{"formula": "M-type LuTaO4", "sg": "C2/c", "case": "-1.5% uniaxial strain along [001]", "xc": "DFT-PBEsol", "lowest optical phonon at the zone centre (negative if imaginary) [cm⁻¹]": 102.7, "mean electronic relative permittivity": 4.821, "long-wavelength refractive index (mean over directions)": 2.196, "measured": "unstrained LuTaO4 (M'-type fergusonite, P2/a, P2/c): electronic permittivity = 4.18 (ceramic, 300 K, infrared reflectivity fit)"}